Computed values

With DFT (LDA), we obtain for cubic Fe (Im-3m) an average DOS within approximately ±0.2 eV of the Fermi level of 1.051 states/eV per atom, an average Fermi velocity of 4.199 10⁵ m/s, a spin polarisation in the vicinity of the Fermi level of 29.51 % and a largest on-site spin moment of 1.903 μB. Measurements on it find an ordered moment of 2.22 μB (bcc, for Fe, polarised neutron diffraction).

Calculations on orthorhombic BaPb$_2$Ti$_3$O$_9$ (Cmmm) with DFT-PBEsol yield a theoretical smallest direct gap of 1.776 eV.

With DFT-PBEsol, we obtain for TiBiFe2O6 (R3) (+2% (0001) biaxial strain, out-of-plane dimension fixed) an average DOS within approximately ±0.2 eV of the Fermi level of 0.788 states/eV per atom, a spin polarisation in the vicinity of the Fermi level of 23.35 %, a largest on-site spin moment of 3.593 μB and a mean in-plane stress (negative in compression) of 7.377 GPa.

With DFT-PBE, we obtain for CuH2 (P42/mnm) a heat of formation of 0.28 eV/atom.

Calculations on CdIn2GeO6 (P-6m2) with WC yield an average DOS within approximately ±0.2 eV of the Fermi level of 0.078 states/eV per atom.

With DFT-PBE, we obtain for monoclinic SnGe$_4$Te$_5$ (Cm) (+1.2% (001) biaxial strain) a strain energy of 1.922 meV per atom and a mean in-plane stress (negative in compression) of 0.902 GPa.

With PBE+D3(BJ)-ATM, we obtain for tetragonal GeO$_2$ ((001) plane strained biaxially by +1%, remaining dimensions unchanged) a m$_e$* of 0.21 mₑ.

Calculations on monoclinic Ag$_3$In$_4$Bi (Pm) with DFT-PBE yield an average volume per atom of 24.5 A^3/atom.

Calculations on trigonal In$_2$GaP$_2$Sb (P3m1) (at the lattice parameters of In$_2$GaAs$_2$Sb) with DFT-PBEsol yield a mean nearest-neighbor separation of 2.563 angstrom and a mean distance between the phosphorus site and the 4 closest atoms of 2.575 angstrom.

Calculations on zinc-blende GaSb (F-43m) with DFT-PBE (remark: doubtful: so small a gap may close between the k-points) yield a theoretical energy band gap of 0.06 eV. When it is measured, the band gap is 0.72 eV (cubic, 300 K).

With DFT (LDA), we obtain for tetragonal MgGeO$_2$ (P4mm) (remark: doubtful) a harmonic mean of the directional hole effective masses of 1.386 mₑ.

Calculations on rock-salt GeSe (Fm-3m) with optB88-vdW yield an average volume per atom of 23.5 A^3/atom. Measurements on GeSe (Pnma) find a volume of 22.91 Å³/atom (diffraction).

With DFT-PBE, we obtain for tetragonal Ba$_3$Sr$_3$Sn$_2$S$_2$ (P-4m2) a heat of formation of -1.03 eV/atom.

With DFT-PBE, we obtain for orthorhombic Pd$_2$NiSb (Pmma) a heat of formation of -0.26 eV/atom.

Calculations on AgCrO2 (C2/m) (+1.5% biaxial strain in the (010) plane) with DFT (LDA) yield a net magnetic moment μ of 0.00 μB/atom.

Calculations on rutile MoO$_2$ (P4$_2$/mnm) with CHGNet 0.3.0 (machine-learned potential) yield an average volume per atom of 12.2 A^3/atom. When it is measured, the volume is 11.02 Å³/atom (diffraction).

Calculations on rhombohedral TiTe$_2$ (R3m) with RPBE yield an average Fermi velocity of 2.540 10⁵ m/s.

Calculations on hexagonal TaMo$_3$S$_8$ (P-6m2) with PBE+D3(BJ) yield a heat of formation of -1.05 eV/atom.

Calculations on orthorhombic MnNiF$_4$ (Cmmm) (at the lattice parameters of FeNiF$_4$) with LAK yield a net magnetic moment μ of 1.17 μB/atom.

Calculations on TiTaSi2 (Immm) with DFT-PBEsol yield an average volume per atom of 14.8 A^3/atom.

With DFT-PBEsol, we obtain for Cd2BeS3 (P3m1) a harmonic mean of the directional hole effective masses of 0.399 mₑ.

Calculations on Zr2CN (R-3m) (+2% biaxial strain in the (0001) plane) with DFT-PBEsol yield an average volume per atom of 12.6 A^3/atom.

Calculations on orthorhombic ZrCr$_4$In$_8$ (Fmm2) with DFT-PBE yield an average volume per atom of 21.0 A^3/atom.

Calculations on trigonal Pt$_2$S$_2$SeTe (P3m1) with rVV10 yield an average volume per atom of 21.8 A^3/atom.